DFT results

Bi2MoO6 in P2_1/c, #14 by DFT (PBEsol) (remark: of the electrons alone, at long wavelengths) -> index of refraction 2.40, birefringence Δn 0.0387
wurtzite-stannite Li2CdGeS4 by revPBE -> unit-cell parameter a 7.916 angstrom, b 7.010 angstrom, unit cell dimension c 6.529 angstrom [experimental value: a = 7.737, b = 6.85, c = 6.369 Å (single crystal, 295 K, single-crystal X-ray diffraction, on the paper's own axes)]
thiospinel CuV2S4 by DFT (r2SCAN) -> cohesive energy 4.58 eV/atom
KEuSiS4 in P2_1, #4 by DFT (r2SCAN) -> unit-cell parameter a 6.574 angstrom, b 6.713 angstrom, unit cell dimension c 8.575 angstrom, interaxial angle β 107.30 deg